Task: estimate the r2SCAN result for Mn3Co20B6 (space group Fm-3m).
Answer: Mn phonon band center 201 cm^-1, Co phonon band center 221 cm^-1 and B phonon band center 492 cm^-1

Q: What does r²SCAN+U give for NiFeO(PO4) (space group Pnma)?
A: The phonon cutoff frequency is 1183 cm^-1, the highest Γ-point LO phonon wavenumber is 1183 cm^-1, the average phonon frequency is 456 cm^-1, the first-moment Debye temperature is 874 K, the maximum phonon gap is 305 cm^-1 and the ZPVE is 84.7 meV atom⁻¹.

Q: What does r²SCAN+U give for MnNb2O6 (space group Pbcn) (temperature: 300 K)?
A: The median MFP of heat-carrying phonons is 29 nm, the median group velocity vg of the heat carriers is 3.0 km/s and the median relaxation time of heat-carrying phonons is 8.2 ps.

Q: What does HSE06 give for Ga 2p3/2 core-level photoemission in monoclinic GaAlO3 (space group C2/m)?
A: The VBM-referenced binding energy (BE) is 1112.22 eV.

Q: What does HSE06+SOC give for CuSbS3 (space group R-3)?
A: The S (undoped, 600 K) is -348 μV K⁻¹ and the S (undoped, 900 K) is -144 μV K⁻¹.

Q: What does r2SCAN give for Ti2GeSi (space group P21/m) (temperature: 300 K)?
A: The wavenumber below which vibrational modes carry 50% of the heat current is 99 cm^-1 and the wavenumber below which vibrational modes carry 90% of the heat current is 222 cm^-1.

Q: What does HSE06+SOC give for mobile electrons in NH4LiPO3F (space group P21/c)?
A: The thermopower S with 1e+18 carriers/cm³ at 600 K is -502 μV K⁻¹, the thermopower S with 1e+19 carriers/cm³ at 600 K is -306 μV K⁻¹ and the thermopower S with 1e+20 carriers/cm³ at 600 K is -130 μV K⁻¹.

Q: What does r2SCAN give for Mg2Zn3SeS4 (space group I-4m2)?
A: The strongest infrared line wavenumber is 278 cm^-1, the band strength A of the most intense IR absorption is 721 km/mol, the ΣI_IR is 3028 km/mol and the highest longitudinal-optic (LO) polar mode frequency is 406 cm^-1.

Q: What does r²SCAN+rVV10 give for BiSbTe3 (space group P21/m)?
A: The isochoric specific heat capacity (298 K) is 0.172 kJ/(kg K).

Q: What does r2SCAN give for Nb2FeNiSn2 (space group I-42d)?
A: The Nb phonon band center is 184 cm^-1, the Fe phonon band center is 249 cm^-1, the Ni phonon band center is 223 cm^-1 and the Sn phonon band center is 159 cm^-1.

Task: estimate the r2SCAN result for Zr2O(AsO4)2 (space group Cmce) (at 600 K).
Answer: phonon thermal conductivity (κph) 2.0 W m-1 K-1, monoisotopic lattice thermal conductivity 2.0 W m-1 K-1, lattice thermal conductivity at a grain size of 100 nm 1.9 W m-1 K-1, phonon thermal diffusivity 0.76 mm²/s, volumetric heat capacity at constant volume 2.59 MJ/(m³ K) and anharmonic phonon linewidth as a percentage of phonon frequency (weighted by heat capacity) 6.7

Q: What does r2SCAN give for Zr2GaGe3 (space group Amm2)?
A: The ħω_p is 3.9 eV, the rms Fermi velocity √⟨v_F²⟩ is 0.64 ×10⁶ m/s, the N(EF) for both spins is 0.26 per eV per atom, the EPC constant λ is 0.27, the transport electron-phonon coupling constant is 0.28 and the energy below which phonons contribute 50% of the transport coupling constant λtr is 20 meV.

Task: estimate the HSE06+SOC result for mobile electrons in Th3P4 (space group I-43d).
Answer: thermopower S with 1e+18 carriers/cm³ at room temperature -394 μV K⁻¹, thermopower S with 1e+19 carriers/cm³ at room temperature -204 μV K⁻¹, thermopower S with 1e+20 carriers/cm³ at room temperature -66 μV K⁻¹ and thermopower S with 1e+21 carriers/cm³ at room temperature -21 μV K⁻¹

Q: What does r²SCAN+U give for SrCaMnGaO5 (space group C2) (remark: without LO-TO splitting)?
A: The highest phonon wavenumber at q = 0 (without LO–TO splitting) is 770 cm^-1.

Task: estimate the r²SCAN+U result for Gd4Mo4O11 (space group Pbam).
Answer: volume 14 Å³ per atom
As measured, it has a volume of 12.93 Å³/atom (293 K, diffraction).

Task: estimate the r2SCAN result for HfTi2Pd4Sb4 (space group I-42m) (temperature: 300 K).
Answer: size of cubic forces relative to harmonic forces in per cent for classical thermal motion 16, % of heat-carrying phonon scattering from 4ph processes 4 and Wigner coherence term as a percentage of total κL 1